Simulation summary

| crystal | symmetry | theory | result | experiment |
|---|---|---|---|---|
| Au2O in the cuprite structure | - | r2SCAN+U | magnetic moment 0.00 μB per atom | - |
| hexagonal Bi2Ge2Te5 | P-3m1, #164 | vdW-DF3-opt2 | formation energy -0.16 eV per atom | formation enthalpy -210 kJ/mol (powder, 298 K, EMF of concentration cells) |
| Ni3VO5 | Cm | r2SCAN+U | magnetic moment 0.00 μB per atom | - |
| Ta7Bi | Pm-3, #200 | r2SCAN | modulus of rigidity 95.8 GPa; elastic modulus (E) 247 GPa | - |
| MgMo4O8 | C2, #5 | r2SCAN+U | energy by which the lowest altermagnetic ordering is favored over its best non-AM competitor -21.7 meV per magnetic atom | - |
| CuTaF8 | P21 | r2SCAN+rVV10 | maximum local moment m_max 1.17 μB; saturation magnetic polarisation J_s 0.00 T; energy of the lowest non-ferromagnetic order relative to the ferromagnetic state -106.9 meV per magnetic atom | - |
| B2S2O9 | C2, #5 | r2SCAN+rVV10 | average volume per atom 10.4 Å^3/atom | - |
| NaMgScTe3 | R3m | r2SCAN | average volume per atom 30.5 Å^3/atom | - |